{"formula": "Co₅Fe₂", "sg": "C2/m", "xc": "GGA-PBE", "average volume per atom [Å3/atom]": 11}
{"formula": "PtZnAs₂", "sg": "R3m", "xc": "GGA-PBEsol", "average volume per atom [Å3/atom]": 22}
{"formula": "Mg₂CaAsN", "sg": "C2/m", "xc": "GGA-PBE", "average volume per atom [Å3/atom]": 22}
{"formula": "Fe₃Mo₃Ge₂", "sg": "Pmmm", "xc": "GGA-PBE", "average volume per atom [Å3/atom]": 14}
{"formula": "BiSb₃Se₃Te₃", "sg": "Cm", "xc": "PET-MAD-S 1.6+D3(BJ) (machine-learned potential)", "average volume per atom [Å3/atom]": 30}
{"formula": "GaLiS₂", "sg": "R3m", "experimental value": "GaLiS2 (Pna21): volume = 20.01 Å³/atom (diffraction)", "xc": "PET-OMAD-S (machine-learned potential)", "average volume per atom [Å3/atom]": 20}
{"formula": "GeHfSiN4", "sg": "P21/m", "xc": "PET-MAD-S 1.6+D3(BJ) (machine-learned potential)", "average volume per atom [Å3/atom]": 13}
{"formula": "Sn₃ZrSe₈", "sg": "P-3m1", "xc": "PBE+D3(BJ)", "average volume per atom [Å3/atom]": 25}
{"formula": "NiPdGeSi", "sg": "Pmn2₁", "xc": "GGA-PBE", "average volume per atom [Å3/atom]": 14}
{"formula": "α-V2O5", "sg": "Pmmn", "experimental value": "volume = 12.91 Å³/atom (diffraction)", "xc": "GGA-PBEsol", "average volume per atom [Å3/atom]": 13}
{"formula": "RuNi₃Si₈", "sg": "Pm-3m", "xc": "PET-OMat-S (machine-learned potential)", "average volume per atom [Å3/atom]": 14}
{"formula": "TaAlBiLiO₆", "sg": "P4mm", "xc": "GGA-PBE", "average volume per atom [Å3/atom]": 12}
{"formula": "ordered SnAs₀.₂₅P₀.₇₅", "sg": "Pm-3m", "xc": "SevenNet-0 (machine-learned potential)", "average volume per atom [Å3/atom]": 22}
{"formula": "Cs2O", "sg": "R-3m", "experimental value": "volume = 33.10 Å³/atom (diffraction)", "xc": "GGA-PBE", "average volume per atom [Å3/atom]": 39}
{"formula": "GaSb", "sg": "P4/mmm", "xc": "PET-MAD-S 1.6 (machine-learned potential)", "average volume per atom [Å3/atom]": 24}
{"formula": "rock-salt LaN", "sg": "Fm-3m", "experimental value": "volume = 18.62 Å³/atom (diffraction)", "xc": "GGA-PBE", "average volume per atom [Å3/atom]": 19}
{"formula": "Ag4Li3Zn", "sg": "Im-3m", "xc": "AM05", "average volume per atom [Å3/atom]": 15}
{"formula": "GeO₂", "sg": "P6₃/mmc", "experimental value": "GeO2 (P42/mnm): volume = 9.23 Å³/atom (diffraction)", "xc": "SevenNet-l3i5 (machine-learned potential)", "average volume per atom [Å3/atom]": 21}
{"formula": "Fe₃Re", "sg": "P6₃/mmc", "xc": "PET-OMat-S (machine-learned potential)", "average volume per atom [Å3/atom]": 11}
{"formula": "InAlGaP₂As", "sg": "Cm", "xc": "GGA-PBEsol", "average volume per atom [Å3/atom]": 23}
{"formula": "ordered Al₀.₂₅In₀.₇₅P", "sg": "P-43m", "xc": "WC", "average volume per atom [Å3/atom]": 24}
{"formula": "trigonal Te", "sg": "P3121", "experimental value": "volume = 33.94 Å³/atom (diffraction)", "xc": "MACE-MPA-0 (machine-learned potential)", "remark": "doubtful: it relaxed to a cell whose proportions differ from the given one's by over 8%", "average volume per atom [Å3/atom]": 33}
{"formula": "SnGeO4", "sg": "Pmmm", "xc": "SCAN", "average volume per atom [Å3/atom]": 11}
{"formula": "VTaP₂", "sg": "Imm2", "xc": "PET-OMat-S (machine-learned potential)", "average volume per atom [Å3/atom]": 15}
{"formula": "In2BAs3", "sg": "Imm2", "xc": "PW91", "average volume per atom [Å3/atom]": 24}
{"formula": "CdMg3SeTe2S", "sg": "Pmm2", "xc": "GGA-PBEsol", "average volume per atom [Å3/atom]": 29}
{"formula": "Ba5Ta2Nb2O15", "sg": "P-3m1", "xc": "SevenNet-l3i5+D3(BJ) (machine-learned potential)", "average volume per atom [Å3/atom]": 15}
{"formula": "BiSbSeTe₂", "sg": "R3m", "xc": "MACE-MPA-0+D3(BJ) (machine-learned potential)", "average volume per atom [Å3/atom]": 31}
{"formula": "Al6As2PSb3", "sg": "Cm", "xc": "PET-OMat-S (machine-learned potential)", "average volume per atom [Å3/atom]": 26}
{"formula": "Na2AuAs", "sg": "Cmcm", "xc": "PET-OMat-S (machine-learned potential)", "average volume per atom [Å3/atom]": 23}
{"formula": "TiO2", "sg": "I-42d", "experimental value": "TiO2 (P42/mnm): volume = 10.41 Å³/atom (diffraction)", "xc": "LDA", "average volume per atom [Å3/atom]": 24}
{"formula": "K4AgAuP2", "sg": "C2/m", "xc": "GGA-PBEsol", "average volume per atom [Å3/atom]": 27}